DFT results

[PBE0@PBE] ordered LiTa₀.₅Nb₀.₅O₃ in P4/mmm, #123: computed band gap = 4.25 eV
[DFT (PBE)] Ti₄CN in I4̄m2, #119, +2% [100] uniaxial strain, lateral dimensions fixed: computed band gap = 0.00 eV
[HSE06@PBE] BiSbSeTe₂ in Pm, #6, +1.5% [010]/[100] shear strain (remark: doubtful: the gap is so narrow that the bands may be crossed or inverted): computed band gap = 0.14 eV
[DFT-LDA] ordered Cd₀.₇₅Zn₀.₂₅Se₀.₅Te₀.₅ in Cm, #8, [001] axis strained uniaxially by -2%: computed band gap = 0.48 eV
[DFT (PBE)] ScAlO₃ in R3c, #161, +1.6% (0001) biaxial strain, out-of-plane dimension fixed: computed band gap = 4.59 eV
[DFT (PBE)] Au₉Ag₂CuIn₃ in P3m1, #156, 2 GPa: computed band gap = 0.00 eV
[PBE+D3] LiAg₃Cl₄ in P4̄3m, #215, -2% equibiaxial strain in (001): computed band gap = 1.92 eV
[HSE06@PBE] ordered Mg₀.₂₅Zn₀.₇₅O in I4̄2m, #121, +1.5% equibiaxial strain in (001): computed band gap = 2.91 eV [measured: Mg0.25Zn0.75O (alloy, wurtzite, P63mc): band gap = 3.8 eV (film, 300 K, optical absorption)]
[GLLB-SC] ordered Hf₀.₂₅Ti₀.₇₅O₂ in C2/m, #12: computed band gap = 4.01 eV
[r2SCAN meta-GGA] Hf3Ge3N8 in R3: computed band gap = 2.68 eV
[DFT-LDA] ordered Hf₀.₅Zr₀.₂₅Ti₀.₂₅O₂ in C2/m, #12: computed band gap = 1.76 eV
[PBE+D3(BJ)] moissanite-6H (SiC), -0.8% equibiaxial strain in (0001): computed band gap = 1.99 eV [measured: unstrained SiC (6H, P63mc): band gap = 3.0 eV (298 K)]